Computed values

## TiSiO4 (space group #187)
B3LYP results
calculated min. direct gap: 5.729 eV

## Ca3WO6 (space group R-3)
PBE0@PBE results
calculated energy gap: 5.94 eV
measured: Ca3WO6 (P21/c): band gap = 3.6 eV (powder, diffuse reflectance)

## TaVN2 (space group Imm2), -4.5% uniaxial strain along [010]
GGA-PBE results
V/N: 9.6 A^3/atom

## AuAgSn3 (space group #5), ε_[100] = +3%, uniaxial
GGA-PBEsol results
density of electronic states g(E) within roughly 0.2 eV on either side of the Fermi level: 0.375 states/eV per atom
uniaxial stress (+ tensile, − compressive): 0.867 GPa

## B2 NiTi (space group Pm-3m)
GGA-PBEsol results
density of electronic states g(E) within roughly 0.2 eV on either side of the Fermi level: 1.357 states/eV per atom
mean magnitude of the group velocity on the Fermi surface: 3.484 10⁵ m/s

## ReNCl4 (space group #79), ε_[001] = +1.6%, uniaxial
rev-vdW-DF2 results
V/N: 22.6 A^3/atom

## zinc-blende InP (space group #216), ε_[001] = +2.4%, uniaxial
GGA-PBEsol results
lowest ω_opt(Γ) (< 0 if imaginary): 291.9 cm^-1

## ordered Mg0.5Zn0.5O (space group #26), ε_[100] = +1.6%, uniaxial
r²SCAN results
remark: doubtful
direction-averaged hole mass m_h (harmonic mean): 1.084 m_0

## NaAlSi (space group P4/nmm), -0.5% biaxial strain in the (110) plane
PET-OMat-S (machine-learned potential) results
lowest ω_opt(Γ) (< 0 if imaginary): 114.7 cm^-1

## NaAuB2Te4 (space group I422), on the lattice of NaAgB2Te4
GGA-PBEsol results
density of electronic states g(E) within roughly 0.2 eV on either side of the Fermi level: 0.247 states/eV per atom

## Pt5PdGe2Si (space group #38), at a pressure of 6 GPa
r²SCAN results
V/N: 14.7 A^3/atom

## Sr2CaMoO6 (space group #225)
GGA-PBE results
remark: doubtful
direction-averaged hole mass m_h (harmonic mean): 1.581 m_0

## ordered GaSe0.5S0.5 (space group #187)
PET-OMAD-S+D3(BJ) (machine-learned potential) results
V/N: 21.6 A^3/atom

## ordered Sn0.25Ge0.75Se (space group #8)
DFT-LDA results
E_f: -0.32 eV atom⁻¹

## BaSr2Hf3O9 (space group #164)
MACE-MPA-0 (machine-learned potential) results
bulk modulus: 162 GPa

## HfTiO4 (space group P-4m2)
GGA-PBEsol results
mass density: 7.788 g cm⁻³
mean nearest-neighbour (NN) spacing: 1.977 angstrom
a-axis length: 3.470 angstrom
lattice parameter c: 5.141 angstrom
mean bond length between the Ti site and its 4 nearest neighbours: 1.950 angstrom
measured: HfTiO4 (Pbcn): density = 7.21 g/cm³